First-principles data

Formula & Symmetry & System & Method & Remark & Result & lab value \\
\hline
KNbI5Cl & P1 & - & evGW0@r2SCAN & - & calculated smallest direct gap 2.007 eV & - \\
CdO & Fm-3m & -3% uniaxial strain along [001] & HSE & doubtful & calculated smallest direct gap 2.184 eV & unstrained CdO (Fm-3m): smallest direct gap 2.2 eV \\
BaO$_6$SnZr$_2$ & Amm2 & - & DFT-LDA & - & calculated smallest direct gap 3.398 eV & - \\
CuNbO$_3$ & R$\bar{3}$ & - & EV93 & - & calculated smallest direct gap 1.192 eV & CuNbO3 (C2/m): smallest direct gap 2.09 eV (powder, diffuse reflectance) \\
SnGe2C3Si2 & P1 & - & N12 & doubtful: the gap is so narrow that the bands may be crossed or inverted & calculated smallest direct gap 0.030 eV & - \\
Li3AuCl4 & R3m & - & HSE & - & calculated smallest direct gap 3.020 eV & - \\
ZnAl2S4 & P-3m1 & - & B1WC & - & calculated smallest direct gap 2.067 eV & - \\
Ge$_4$PbSi$_{10}$Sn & Amm2 & - & r²SCAN & - & calculated smallest direct gap 0.608 eV & - \\
CdMg$_2$S$_4$Zn & P3m1 & - & HSE & - & calculated smallest direct gap 3.035 eV; hole mass (harmonic mean over directions) 0.684 m_e & - \\
Ba2CdO3 & I4/mmm & - & HSE12 & - & calculated smallest direct gap 3.847 eV; hole mass (harmonic mean over directions) 1.014 m_e & - \\
O$_6$Sc$_3$Y & R$\bar{3}$ & - & r2SCAN0 & - & calculated smallest direct gap 7.117 eV; median energy of the optical transitions 11.05 eV & - \\
Cd$_5$Hg$_2$STe$_6$ & Cm & ε$_{biax}$ = +2.4% in the (001) plane, all other strains zero & HSE & - & calculated smallest direct gap 0.871 eV; mean in-plane stress, positive in tension 2.024 GPa & - \\
CO2 & P42/mnm & - & HSE & - & calculated smallest direct gap 2.473 eV & - \\
S$_2$SeZn$_3$ & P6$_3$mc & - & r²SCAN & - & calculated smallest direct gap 2.247 eV & - \\
F$_7$GaRbSc & Amm2 & - & DD-r2SCANH & - & calculated smallest direct gap 10.28 eV & - \\
Ge$_2$HfO$_8$Si & Cmmm & - & HSE06@PBE & - & calculated smallest direct gap 4.228 eV & - \\
ordered PbS$_{0.5}$Se$_{0.5}$ & - & sheet, strained +1.6% along both in-plane axes & HSEsol & - & calculated smallest direct gap 1.924 eV & - \\
Al$_6$As$_8$BSc & P3m1 & - & r²SCAN & - & calculated smallest direct gap 0.413 eV & - \\
Ge$_2$HfN$_8$Si$_3$ & Cc & - & GW (G₀W₀@PBEsol) & - & calculated smallest direct gap 4.514 eV & - \\
AsBaCaH & P6$_3$mc & - & GW (G₀W₀@HSE06) & - & calculated smallest direct gap 2.900 eV & - \\
Al$_2$In$_2$STe$_3$ & P3m1 & biaxial ε$_∥$ = +1%, (0001) plane & HSE06+D3 & - & calculated smallest direct gap 1.091 eV; hole mass (harmonic mean over directions) 0.358 m_e; energy relative to the unstrained cell 1.582 meV/atom; mean in-plane stress, positive in tension 0.795 GPa & - \\
ordered SnS$_{0.75}$Se$_{0.25}$ & Amm2 & - & HSE & - & calculated smallest direct gap 0.974 eV & SnS0.75Se0.25 (alloy, orthorhombic, Pnma): smallest direct gap 1.2 eV (film, UV-Vis transmission) \\
In2Ga5As7 & R3m & - & HSE & - & calculated smallest direct gap 0.678 eV & - \\
Al$_4$As$_2$GaInP$_4$ & Cm & uniaxially strained by +4.5% along [001] & HSE & - & calculated smallest direct gap 2.185 eV & - \\
CdTe & P6$_4$22 & - & HSE & - & calculated smallest direct gap 0.947 eV & CdTe (F-43m): band gap 1.45 eV (298 K) \\
InAl3PAs3 & P3m1 & - & r²SCAN & - & calculated smallest direct gap 1.589 eV & - \\
C10H22 & P-1 & at 2 GPa & HSE06+D3 & - & calculated smallest direct gap 8.366 eV & - \\
C$_{10}$H$_8$N$_2$S$_2$ & P2$_1$/c & under 1 GPa & HSE06+D3 & - & calculated smallest direct gap 3.893 eV; hole mass (harmonic mean over directions) 1.152 m_e & - \\
LiMoO$_4$Rb & P31c & lattice fixed to that of RbLiCrO$_4$ & RS-DDH & - & calculated smallest direct gap 7.972 eV & - \\
F$_3$La & P6$_3$/mmc & - & BEEF-vdW & - & calculated smallest direct gap 5.443 eV & F3La (P-3c1): band gap 9.7 eV \\
At$_2$Mg & I$\bar{4}$2d & - & HSE & - & calculated smallest direct gap 3.547 eV; hole mass (harmonic mean over directions) 0.822 m_e; shear modulus (Hill average) 3.02 GPa; Young's modulus (Hill average) 7.44 GPa; elastic constant C11 7.82 GPa; elastic constant C12 0.70 GPa & - \\
ordered Mg$_{0.5}$Zn$_{0.5}$O & P3m1 & uniaxially strained by -3% along [11$\bar{2}$0] & LDA+U & - & calculated smallest direct gap 2.362 eV & Mg0.5Zn0.5O (alloy, P63mc): band gap 4.5 eV (film) \\